SrGa<sub>2</sub> in P6<sub>3</sub>/mmc by GGA-PBEsol => D(E) averaged from about 0.4 eV below to about 0.4 eV above E<sub>F</sub> 0.234 states/eV per atom, maximum zone-centre phonon frequency ω<sub>max</sub> of the modelled cell 194.7 cm-1, polarization-averaged intraband plasma energy 2.289 eV, intraband plasma frequency ω<sub>p</sub> (E ∥ ab) 2.506 eV, orientation-averaged ρλ product 52.87 10⁻¹⁶ Ω m², ρ<sub>0λ</sub> within the basal plane 45.84 10⁻¹⁶ Ω m²
V<sub>3</sub>Zn in P4/mmm by GGA-PBEsol => B<sub>0</sub> 172 GPa
AsNO in Cc, on the lattice of PNO by GW (G0W0@r²SCAN) => calculated bandgap energy 4.88 eV
CdZrAg in P63/mmc by HSE => calculated bandgap energy 0.00 eV
H<sub>5</sub>NCl<sub>2</sub> in Imm2, at 2 GPa by HSE06+D3 => cell volume per atom 12.5 Å^3/atom
cubic MgO<sub>2</sub> by LDA => calculated bandgap energy 3.76 eV; vs experiment: MgO2 (Pa-3): optical gap 4.41 eV (nanostructure, UV-Vis absorption)
MgCd2HgTe4 in Pm by r²SCAN (remark: without LO-TO splitting) => highest Γ-point phonon frequency 249 cm-1
MgCuF4 in P21/c by HSE => lowest Γ-point phonon frequency excluding acoustic modes (imaginary reported as negative) 88.87 cm-1
CdY3N in Pm-3m by HSE (remark: without LO-TO splitting) => highest Γ-point phonon frequency 343 cm-1
SrHOBr in P6<sub>3</sub>mc, on the lattice of SrHOCl by r²SCAN+D3(BJ) => lowest Γ-point phonon frequency excluding acoustic modes (imaginary reported as negative) 45.92 cm-1, mean clamped-ion dielectric constant 2.996, long-wavelength index of refraction (isotropic average) 1.731, refractive index difference n<sub>e</sub> − n<sub>o</sub> -0.008
MoNi2Al in P4/mmm by GGA-PBEsol => formation energy from the elements -0.33 eV/atom
La2NiCuC in P4/mmm by GGA-PBEsol (remark: without LO-TO splitting) => highest Γ-point phonon frequency 808 cm-1
ZrSi2C3 in Imm2 by PET-OMat-S (machine-learned potential) (remark: without LO-TO splitting) => highest Γ-point phonon frequency 776 cm-1
Sr<sub>2</sub>NbO<sub>4</sub> in I4/mmm, at 10 GPa by r²SCAN (remark: without LO-TO splitting) => highest Γ-point phonon frequency 718 cm-1
Lu<sub>3</sub>TaN<sub>4</sub> in Cmmm by HSE (remark: doubtful: it includes the strain energy of another functional's geometry) => formation energy from the elements -1.67 eV/atom
KCdF<sub>2</sub>Br in P4/mmm by GGA-PBEsol => hole effective mass m<sub>h</sub>* harmonically averaged over directions 0.636 m_e
CaAuZn2 in R3m by PET-MAD-S 1.6 (machine-learned potential) (remark: without LO-TO splitting) => highest Γ-point phonon frequency 199 cm-1
CoNi<sub>5</sub>Mg<sub>2</sub>C<sub>2</sub> in I4/mmm by GGA-PBEsol => formation energy from the elements -0.16 eV/atom
ZnS in P6<sub>3</sub>mc, +0.5% uniaxial strain along [1-100] by Stillinger-Weber (force field) => cell volume per atom 19.8 Å^3/atom; vs experiment: unstrained ZnS (16-layer polytype, P63mc): volume 19.78 Å³/atom (diffraction)
As2BiCsZn4 in P4/mmm, +1% uniaxial strain along [001] by r²SCAN => mean lateral strain ε<sub>lat</sub> -0.192 %
TiZrTaSe6 in P3m1, +1.5% biaxial strain in the (0001) plane by r²SCAN+rVV10 => cell volume per atom 23.7 Å^3/atom
RbAg<sub>2</sub>RhF<sub>6</sub> in R-3, +0.8% biaxial strain in the (11-20) plane by r²SCAN => calculated minimum direct band gap 2.283 eV
SrCa<sub>2</sub>LiN in P4/mmm by HSE => calculated bandgap energy 0.00 eV
YAuZnIn in F-43m, on the lattice of ScAuZnIn by r²SCAN => EPC constant λ 0.363, electronic mean free path at T = 300 K 11.18 nm